Crystal & Symmetry & Case & Method & Remark & Result & expt. \\
\hline
Mo2CrRuN4 & #156 & (11-20) surface, t_film = 5.6 Å & r²SCAN & - & surface energy 2.12 J/m^2 & - \\
MgNi2In4 & R-3m & (11-20) surface, 10.7 Å film & GGA-PBEsol & - & vacuum work function 4.23 eV & - \\
BaAl4Se7 & Pc & neutral Se interstitial, 24-atom cell, from the pure elements & HSE & - & defect formation enthalpy ΔH_f 1.41 eV & - \\
Pt3Cu2 & #83 & - & GGA-PBEsol & - & C33 265.1 GPa; C44 99.82 GPa; ν_H 0.372; longitudinal wave velocity of the polycrystalline aggregate 4.348 km/s; polycrystalline transverse sound velocity 1.963 km/s; θ_D^el 275.6 K & - \\
scheelite-type CaMoO4 & #88 & - & HSE06@PBE & - & calculated E_g 5.23 eV & band gap = 4.76 eV (single crystal, optical absorption edge) \\
IrCo & #166 & (0001) surface, t_film = 8.3 Å & r²SCAN & - & mean nearest-neighbour (NN) spacing 2.554 Å; distance between the top and bottom atomic planes of the slab 6.131 Å; shortest interatomic contact 2.554 Å & - \\
In5AlAs2Sb4 & #1 & point defect As_{Sb}^{×} (site 4 of 4), 36-atom supercell & HSE & - & calculated energy gap between occupied and unoccupied states 0.173 eV & - \\
NiAs-type PtSn & - & - & r²SCAN & - & density of electronic states g(E) within roughly 0.4 eV on either side of the Fermi level 0.362 states/eV per atom & - \\
Ca2Pb4Te3Se3 & #47 & - & r²SCAN & - & median energy of optical excitations 3.228 eV & - \\
SnGe2SiTe4S4 & P2 & - & MACE-MPA-0+D3(BJ) (machine-learned potential) & - & formation energy per atom -0.23 eV atom⁻¹ & - \\
FeRh2Al8 & Immm & (001) surface, 16.0 Å film & HSE & not the ground state & density of electronic states g(E) within roughly 0.2 eV on either side of the Fermi level 0.254 states/eV per atom; spin polarization near the Fermi level 21.81 %; largest on-site spin moment 2.335 μB & - \\
Hf2Fe2Zn & #127 & point defect V_{Zn}^{×}, 30-atom supercell & GGA-PBEsol & - & density of electronic states g(E) within roughly 0.4 eV on either side of the Fermi level 0.988 states/eV per atom; spin polarization near the Fermi level -2.35 %; M_tot per cell 1.102 μB; largest on-site spin moment 0.191 μB & - \\
Pd8SbTe2 & C2/m & - & GGA-PBEsol & - & density of electronic states g(E) within roughly 0.4 eV on either side of the Fermi level 0.457 states/eV per atom & - \\
ScHfZn2 & #225 & (110) surface, t_film = 9.3 Å & r2SCAN+SOC & - & density of electronic states g(E) within roughly 0.2 eV on either side of the Fermi level 0.894 states/eV per atom & - \\
Pt2CoNi4Al7 & Pm & - & GGA-PBEsol & - & net magnetic moment μ 0.03 μ_B/atom & - \\
Ta2RuCoSi2 & R-3m & - & HSE & - & calculated E_g 0.00 eV & - \\